Simulation summary

Tl2SnCd2Te4 in C2/m | PBEsol | mean atomic volume: 31.8 Å3/atom
B7N5P2 in I-4m2 | TASK | average electron effective mass: 0.89 m0
cubic Ne (neon) in Pm$\bar{3}$n | SevenNet-l3i5+D3(BJ) (machine-learned potential) | mean atomic volume: 21.0 Å3/atom
cubic AlTl$_{2}$AgF$_{6}$ in Fm$\bar{3}$m | PBEsol (remark: without LO-TO splitting) | highest-frequency Γ mode without LO–TO splitting: 555 cm⁻¹
LaVO4 in P4/nbm, at 1.5 GPa | r2SCAN | theoretical band gap: 2.93 eV; vs experiment: LaVO4 (monoclinic monazite, P21/c) at ambient pressure: band gap = 3.5 eV (powder)
MgNiCuZn in F-43m, at 7.5 GPa | HSE06 | electronic DOS in a window of about ±0.2 eV centered on the Fermi energy: 0.303 states/eV per atom | mean magnitude of the group velocity on the Fermi surface: 10.71 10⁵ m/s
orthorhombic AlIn$_{6}$AsSb$_{6}$ in Imm2 | r2SCAN | formation energy: -0.25 eV atom⁻¹
rock-salt CaO in Fm-3m | AFQMC | E$_{coh}$: 5.522 eV atom⁻¹; vs experiment: cohesive energy = 258 kcal/mol (298 K)
rhombohedral PtLa$_{2}$Se in R$\bar{3}$m | LDA | formation energy: -1.50 eV atom⁻¹
chalcopyrite silver indium telluride, at 1.5 GPa | HSE06 | volumetric strain: -3.391 %
Ti3MoIr2 in Cmmm | BLYP | formation energy: -0.80 eV atom⁻¹
SnGeS4 in I-4, +4.5% biaxial strain in the (100) plane, other dimensions held | HSE06 | frequency of the lowest Γ-point optical mode (negative values denote imaginary frequencies): 74.44 cm⁻¹
cubic ZnMgLi$_{2}$ in Fm$\bar{3}$m | vdW-DF-cx | frequency of the lowest Γ-point optical mode (negative values denote imaginary frequencies): 158.7 cm⁻¹
trigonal SnTi$_{2}$Sr$_{3}$O$_{9}$ in P$\bar{3}$m1 | rigid-ion Morse (force field) | G$_{VRH}$: 93.84 GPa | Young's modulus (Voigt–Reuss–Hill average): 236.4 GPa | C$_{11}$: 299.1 GPa | C$_{12}$: 102.7 GPa | C$_{13}$: 89.61 GPa | C$_{33}$: 312.3 GPa
trigonal La$_{2}$Rb$_{2}$SSe$_{3}$ in P3m1 | PBEsol | static k value: 12.5
rhombohedral AlRuBiLaO$_{6}$ in R3, at 3 GPa | r2SCAN+D3(BJ) | mean atomic volume: 11.4 Å3/atom
beta-gallium selenide | r2SCAN+D3(BJ) | cell parameter a: 3.754 Å | lattice parameter c: 16.06 Å | theoretical density: 5.037 g/cm3 | mean NN distance: 2.444 Å | shortest Ga nearest-neighbour distance: 2.431 Å | distance from gallium to the furthest atom in its first coordination sphere: 2.457 Å; vs experiment: a = 3.755 Å (β (GaS type), β assignment uncertain), density = 5.03 g/cm³ (hexagonal)
orthorhombic Ta$_{3}$B$_{4}$ in Immm | r2SCAN+rVV10+SOC | electronic DOS in a window of about ±0.2 eV centered on the Fermi energy: 0.253 states/eV per atom
hexagonal GaInCu$_{2}$Ti$_{2}$ in P$\bar{6}$m2, using the Ti$_{2}$Pd$_{2}$InGa cell parameters | r2SCAN | mean NN distance: 2.630 Å | average Cu-site bond length (11 nearest neighbors): 2.821 Å
hexagonal Ir$_{2}$Si$_{3}$ in P6$_{3}$/mmc | r2SCAN | theoretical density: 10.24 g/cm3 | mean NN distance: 2.429 Å | cell parameter a: 3.779 Å | lattice parameter c: 12.29 Å | average Ir-site bond length (8 nearest neighbors): 2.508 Å
rhombohedral Zn$_{2}$PtBa in R$\bar{3}$m | r2SCAN+SOC | electronic DOS in a window of about ±0.2 eV centered on the Fermi energy: 0.503 states/eV per atom | mean magnitude of the group velocity on the Fermi surface: 5.174 10⁵ m/s
orthorhombic IrRu$_{5}$CrTi in Amm2 | PBEsol | electronic DOS in a window of about ±0.4 eV centered on the Fermi energy: 1.031 states/eV per atom | G$_{VRH}$: 150.9 GPa | Young's modulus (Voigt–Reuss–Hill average): 387.5 GPa | largest normal-mode wavenumber at the simulation cell's Brillouin-zone center: 247.0 cm⁻¹ | mixing enthalpy with respect to P4/mmm TiCrIr$_{6}$ and P4/mmm TiCrRu$_{6}$: -15.51 meV per atom | Poisson's ratio ν$_{H}$ in the Hill approximation: 0.284
SrAgLaIn in P4mm, on the lattice of SrMgLaIn | r2SCAN | mean NN distance: 3.434 Å | average Ag-site bond length (14 nearest neighbors): 3.718 Å
KRb₅SOTe in P4mm, no. 99 | r2SCAN+D3(BJ)-ATM (remark: doubtful) | ε$_{∞}$ (isotropic average): 2.964 | isotropically averaged refractive index n(λ → ∞): 1.722